DFT results

hexagonal MoS<sub>4</sub>Zr (#187) was studied in rev-vdW-DF2, where its formation energy equals -1.19 eV/atom.
Nb2PtS2Se4 (P3m1) was studied in rev-vdW-DF2, where its formation energy equals -0.74 eV/atom.
hexagonal boron nitride (#187) was studied in r2SCAN+rVV10, where its lowest optical phonon at the zone centre (negative if imaginary) equals 55.05 cm⁻¹.
Within DFT-PBE, Fe5Ni (Cmmm) (+2.25% shear strain between [100] and [010]) is found to have a magnetic moment of 2.25 μB/atom.
orthorhombic Ge<sub>2</sub>HfO<sub>8</sub>Si (#44) (under 4 GPa) was studied in DFT (LDA), where its electron effective mass equals 0.34 m_e.
orthorhombic tantalum pentoxide (#65) (+0.5% equibiaxial strain in (001)) was studied in PET-OMat-S+D3(BJ) (machine-learned potential), where its volume equals 14.1 Å³/atom. Measurements on unstrained Ta2O5 (Pmmm) find a volume of 12.73 Å³/atom (diffraction).
Within HSE06@PBE, KLaZr2O6 (Amm2) is found to have a theoretical band gap of 5.25 eV.
Within r2SCAN+D4, rhombohedral AgAlClN (#160) is found to have a density of states within about 0.2 eV of the Fermi level of 0.402 states/eV per atom.